First-principles data

D022 TaNi₃ (space group I4/mmm, #139) by DFT-LDA => average volume per atom 12 Å³ per atom [experiment: volume = 12.26 Å³/atom (diffraction)]
As1 P2 Rb1 Zn4 (space group P4/mmm, #123) by r2SCAN meta-GGA => average volume per atom 21 Å³ per atom
Ir3 Li3 Si2 Sn1 Ti3 (space group Imm2, #44), +0.75% (100) biaxial strain by HSE06 hybrid DFT => calculated E_gap 1.8 eV
Hf2 O8 Si1 Sn1 (space group Cmmm, #65) by TM => harmonic mean of the directional hole effective masses 1.829 m_0
Na1 Sc1 Te2 (space group R3m, #160) by DFT (PBEsol) (remark: without LO-TO splitting) => highest optical phonon frequency at Γ 251 cm^-1
As1 P2 Se1 Y4 (space group P2/m, #10) by HSE06 hybrid DFT => calculated E_gap 0.0 eV
Heusler TiCu₂Al, +2% (110) biaxial strain by DFT-LDA => density of states within about 0.2 eV of the Fermi energy 0.430 states/eV per atom, ⟨vF⟩ 4.864 10⁵ m/s, E(ε) − E(0) 9.241 meV/atom, mean in-plane normal stress in the tension-positive convention 5.618 GPa
S1 Se1 Ti1 (space group Pmn2₁, #31) by r2SCAN+rVV10 => density of states within about 0.4 eV of the Fermi energy 0.267 states/eV per atom
CoAgTe4 (space group P2/m), at 1.5 GPa by HISS => calculated E_gap 0.0 eV
Nb5 Rh1 (space group P2/m, #10) by r2SCAN meta-GGA => average volume per atom 17 Å³ per atom
Hf1 N4 Nb1 Ta2 (space group Pmm2, #25) by DFT (PBEsol) (remark: without LO-TO splitting) => highest optical phonon frequency at Γ 618 cm^-1
Cs1 F5 Ga1 Rb1 (space group Pmmm, #47) by DFT-LDA (remark: doubtful) => harmonic mean of the directional hole effective masses 8.666 m_0
BeZn2CdSeTe3 (space group Pm), at 2 GPa by r2SCAN meta-GGA => lattice parameter along the a axis 7.291 Å, b-axis length 4.167 Å, unit cell dimension c 7.315 Å, density 5.673 g cm⁻³, mean nearest-neighbor separation 2.463 Å, minimum distance from Be to its nearest neighbors 2.395 Å
ZrNiGe2 (space group P4/nmm) by DFT (PBEsol) => ΔEf -0.7 eV/atom
Bi1 Sc1 Zr1 (space group I4/mmm, #139) by TM => ΔEf -0.6 eV/atom
Al3 As3 Ga1 N1 (space group P3m1, #156) by optB88-vdW (remark: doubtful: it includes the strain energy of another functional's geometry) => ΔEf -0.5 eV/atom
Be3 Te4 Zn1 (space group P4̄3m, #215) by OFR2 => average volume per atom 24 Å³ per atom
K3 La1 S6 Tb2 (space group C2/m, #12) by SCAN+rVV10 => magnetic moment 1.0 Bohr magnetons per atom
TiV2N (space group P4/nmm) by SevenNet-l3i5 (machine-learned potential) => ΔEf -0.9 eV/atom
In2Al2NSb3 (space group Amm2) by HSE06 hybrid DFT (remark: doubtful: the gap is so narrow that the bands may be inverted) => harmonic mean of the directional hole effective masses 0.392 m_0
Ga1 Hf4 O2 Zn1 (space group P6̄m2, #187) by DFT (PBEsol) => bulk elastic modulus 153 GPa
NbNi2Ag (space group P4/mmm) by HSE06 hybrid DFT => lowest zone-centre optic mode frequency (negative when imaginary) 103.2 cm^-1
La1 Nb1 O8 Si2 (space group I4̄, #82) by SCAN+rVV10 (remark: doubtful: it includes the strain energy of another functional's geometry) => ΔEf -3.2 eV/atom
O1 Te5 Zn6 (space group P31m, #157) by DFT (PBEsol) => speed of sound (shear waves, polycrystal) 2.037 km s⁻¹, elastic Debye temperature θD 234.0 K